Calculated properties

B1WC predicts that S substituting for O (site 1 of 4) in Hf3SnO8 (P2) (1 in 16) has a calculated largest energy gap near the Fermi level of 3.779 eV and a calculated HOMO-LUMO gap of 3.779 eV.
Measurements on ZrO2 (P21/c) find a band gap of 5.5 eV. DD-r2SCANH gives polar orthorhombic ZrO2 a calculated largest energy gap near the Fermi level of 6.238 eV and a calculated HOMO-LUMO gap of 6.238 eV.
DFT-HSE06 predicts that Ga2Al5P4As3 (R3m) has a calculated largest energy gap near the Fermi level of 1.820 eV and a calculated HOMO-LUMO gap of 1.820 eV.
As measured, Ba2WO5 (Pnma) has a band gap of 3.9 eV (powder, UV-vis diffuse reflectance). M05-2X gives Ba2WO5 (Pnma) a calculated largest energy gap near the Fermi level of 7.598 eV and a calculated HOMO-LUMO gap of 7.598 eV.
HSE06+D3(BJ) predicts that an O_Se center in Sb2Se2Te (R-3m) (1-in-14 replacement) has a calculated largest energy gap near the Fermi level of 0.910 eV and a calculated HOMO-LUMO gap of 0.910 eV.
DD-r2SCANH+SOC predicts that a Ge_C center in AgNCO (R-3) (8.33% Ge doping) has a calculated largest energy gap near the Fermi level of 4.236 eV and a calculated HOMO-LUMO gap of 4.236 eV.
LDA+U gives a V_O^0 center (site 8 of 8) in ZrTiGe2O8 (Cm) (simulation box of 36 atoms) a calculated largest energy gap near the Fermi level of 2.477 eV and a calculated HOMO-LUMO gap of 0.198 eV.
DFT-HSE06 gives Sn substituting for Al in AgCd2AlS4 (I-42m) (1 in 4) a calculated largest energy gap near the Fermi level of 1.649 eV and a calculated HOMO-LUMO gap of 0.000 eV.
In the lab, undoped LuVO4 (I41/amd) shows a band gap of 3.76 eV (optical absorption). DFT-HSE06 predicts that Ir substituting for V in scheelite-type LuVO4 (I41/a) (1 in 4) has a calculated largest energy gap near the Fermi level of 1.845 eV, a calculated HOMO-LUMO gap of 1.845 eV, a total spin magnetic moment of the cell of 2 Bohr magnetons and a largest local spin magnetic moment μ_spin of 1.158 Bohr magnetons.
SCAN gives majindeite (Mg2Mo3O8) (remark: doubtful: a label or description may not fit the structure that was computed) a calculated largest energy gap near the Fermi level of 1.078 eV and a calculated HOMO-LUMO gap of 1.078 eV.
DFT-HSE06 gives ZrSi2C3 (Pmm2) a calculated largest energy gap near the Fermi level of 0.850 eV and a calculated HOMO-LUMO gap of 0.850 eV.
DD-r2SCANH gives a V_Te^0 center in Li3HTeO4 (P21/m) (simulation box of 36 atoms) a calculated largest energy gap near the Fermi level of 5.432 eV, a calculated HOMO-LUMO gap of 5.432 eV, a total spin magnetic moment of the cell of 2 Bohr magnetons and a largest local spin magnetic moment μ_spin of 0.834 Bohr magnetons.
DD-r2SCANH predicts that Ge substituting for Sn (site 5 of 5) in Sn5S9Se (P3m1) (1 in 15) has a calculated largest energy gap near the Fermi level of 1.577 eV and a calculated HOMO-LUMO gap of 1.577 eV.
HISS gives Be2Zn3Se5 (R3m) a calculated largest energy gap near the Fermi level of 3.430 eV and a calculated HOMO-LUMO gap of 3.430 eV.
DFT-r2SCAN predicts that Nb substituting for As in Ag3AsS4 (Pmn21) (1 in 4) has a calculated largest energy gap near the Fermi level of 1.011 eV and a calculated HOMO-LUMO gap of 1.011 eV.
DSH gives HfNH (F-43m) a calculated largest energy gap near the Fermi level of 3.000 eV and a calculated HOMO-LUMO gap of 3.000 eV.
DFT-PBEsol predicts that Cs substituting for Na in NaMgLaTeO6 (P21/m) (1 in 4) has a calculated largest energy gap near the Fermi level of 2.528 eV and a calculated HOMO-LUMO gap of 2.528 eV.
DFT-HSE06 gives an Ir_Al center in YAP (YAlO3) (1-in-8 replacement) a calculated largest energy gap near the Fermi level of 5.009 eV and a calculated HOMO-LUMO gap of 5.009 eV.
In experiments on Cd0.25Zn0.75O (alloy, P63mc), the band gap is 2.46 eV (film, near-band-edge luminescence). DSH predicts that a Cd_i^0 center in ordered Cd0.25Zn0.75O (P21) (simulation box of 32 atoms) has a calculated largest energy gap near the Fermi level of 1.432 eV and a calculated HOMO-LUMO gap of 1.432 eV.
HSEsol gives a Nb_Ge center in Fr2GeP2 (Ibam) (25% Nb doping) a calculated largest energy gap near the Fermi level of 0.857 eV, a calculated HOMO-LUMO gap of 0.857 eV, a total spin magnetic moment of the cell of 1 Bohr magnetons and a largest local spin magnetic moment μ_spin of 0.563 Bohr magnetons.
DSH predicts that a neutral Mg vacancy (site 1 of 3) in Mg3Cd5Te8 (Pm) (32-atom cell) has a calculated largest energy gap near the Fermi level of 1.399 eV, a total spin magnetic moment of the cell of 2 Bohr magnetons and a largest local spin magnetic moment μ_spin of 0.375 Bohr magnetons.
In the lab, undoped KAgCdS2 (alloy, P-3m1) shows a band gap of 1.92 eV (diffuse reflectance). DFT-PBEsol gives a Cd_i^0 center in KAgCdS2 (P2/c) (simulation box of 30 atoms) a calculated largest energy gap near the Fermi level of 0.842 eV and a calculated HOMO-LUMO gap of 0.842 eV.
DD-RSH-CAM gives InGa7TeSe7 (P3m1) a calculated largest energy gap near the Fermi level of 1.602 eV and a calculated HOMO-LUMO gap of 1.602 eV.
r2SCAN+rVV10 predicts that RbCN5O2 (P1) has a calculated largest energy gap near the Fermi level of 3.211 eV and a calculated HOMO-LUMO gap of 3.211 eV.